formula, symmetry, case, theory, remark, result, measured
CdTiO3, R3c, -, SCAN0, -, theoretical smallest direct gap 5.171 eV, "CdTiO3 (Pnma): band gap 2.8 eV (powder, diffuse reflectance)"
Nb5Ga, P2/m, -1.5% uniaxial strain along [100], MACE-MPA-0 (machine-learned potential), without LO-TO splitting, highest zone-center phonon frequency 231 cm⁻¹, -